Compound & Symmetry & System & Method & Remark & Calculated band-gap energy [eV] & experiment \\
\hline
germanium(II) selenide & I4/m & - & r2SCAN+rVV10 & - & 1.17 & GeSe (Pnma): band gap 1.0 eV (single crystal, optical absorption) \\
C1 Ga1 Zr2 & R3m & - & r²SCAN & - & 0.00 & - \\
ordered Ge0.7Si0.3 & Imm2 & - & PBEsol & - & 0.31 & - \\
F2 Lu2 Pb1 & R-3m & - & HSE06+D3(BJ) & - & 0.00 & - \\
calcium pyrovanadate & P-1 & - & HSE06 & - & 4.52 & band gap 2.67 eV (powder, UV-visible absorption edge) \\
Al3 As2 P1 & Imm2 & - & HSE06 & - & 2.12 & - \\
As1 Ba1 O6 Sb1 & P312 & external pressure of 8 GPa & HSE06 & - & 5.44 & - \\
Ga1 Mn1 O8 P2 & C2 & - & BEEF-vdW & - & 1.09 & - \\
N1 Y2 & R-3m & - & M11-L & - & 0.00 & - \\
Au1 Ba2 Ca1 & P4/mmm & - & r²SCAN & - & 0.00 & - \\
vanadium(IV) sulfide & R-3m & at the lattice parameters of NbS2 & HSE06 & doubtful & 0.53 & - \\
AuAlS2 & Pccm & - & vdW-DF3-opt1 & - & 1.27 & - \\
Mn1 Ti3 & Immm & - & r2SCAN+rVV10 & - & 0.00 & - \\
Ag1 Au4 Ca2 Sb3 & P-4m2 & - & r2SCAN+SOC & - & 0.00 & - \\
Mo1 Te6 V2 & C2/m & - & r2SCAN+rVV10 & - & 0.00 & - \\
Ta1 V1 W2 & P2/m & at the lattice parameters of TaNbW2 & HSE06 & - & 0.00 & - \\
Cs2 Li1 Na1 Se2 & P-4m2 & - & M11 & - & 7.35 & - \\
Be4IrIn & F-43m & - & CAM-B3LYP & - & 2.57 & - \\
Fe2 Mn1 Ru1 & I4/mmm & - & HSEsol & - & 0.00 & - \\
ReFeB2 & Amm2 & on the lattice of MnFeB2 & WC & - & 0.00 & - \\
N4 Sc2 Sn1 Zn1 & I-4 & at the lattice parameters of ZnAl2SnN4 & PBEsol & - & 2.53 & - \\
Mg2CuGaSe4 & I-42m & - & HISS+SOC & - & 2.62 & - \\
Cd2HgZnTe3S & Pmm2 & - & r²SCAN & - & 0.46 & - \\
Al1 As1 In3 Sb3 & Cm & uniaxial strain ε = -1% along [100] & B3PW91 & - & 0.91 & - \\
B2 Ga1 In1 N5 Sc1 & Cm & - & HSE06 & - & 2.64 & - \\
Ag3 Au1 Se2 & R32 & - & TPSSh & - & 1.47 & Ag3 Au1 Se2 (I4132): band gap 0.9 eV (powder, diffuse reflectance) \\
MgSnO3 & P21/m & - & DSH & - & 5.86 & MgSnO3 (phase not stated): optical gap 3.38 eV (film, direct allowed, spray-deposited from 1:1 Mg:Sn solution, annealed at 500 C, Tauc plot) \\
Ca2 Cl6 Sr1 & P-62m & - & HSE06 & - & 6.13 & - \\
As2 Au1 Ba1 Nb1 & I-4m2 & - & r2SCAN-L & - & 0.00 & - \\
Al1 Ga1 In1 Sc1 & Pmmm & - & AM05 & - & 0.00 & - \\
Pb1 Se1 Sn1 Te1 & P21/m & [100]–[010] shear strain: +3.6% & HSE06 & - & 0.51 & - \\
Ga1 In4 P3 Sb2 & Imm2 & - & GW (G₀W₀@r2SCAN) & - & 0.48 & - \\